We ran MACE-MPA-0 (machine-learned potential) on pseudobrookite-type magnesium dititanate and found that its volume is 11.7 Å³ per atom. In experiments on it, the volume is 11.37 Å³/atom (diffraction).